First-principles data

Formula; Symmetry; System; Theory; Calculated smallest direct gap [eV]; expt.
orthorhombic ScPb2NbO6; Pmm2, #25; (010) in-plane biaxial strain of -4.5%; B3LYP; 4.004; unstrained ScPb2NbO6 (alloy, Pm-3m): band gap = 3.2 eV (optical absorption edge)
hexagonal SiP2O7; P63/m, #176; (0001) in-plane biaxial strain of -1.5%; PBE+D3(BJ); 6.208; -
trigonal MgCdS2; P3m1, #156; uniaxial [11-20] strain of +3%; PBE; 1.832; -
monoclinic MoW3S6Se2; Cm, #8; +1.6% axial strain along [001] at fixed cross-section; PBE+D3(BJ); 1.397; -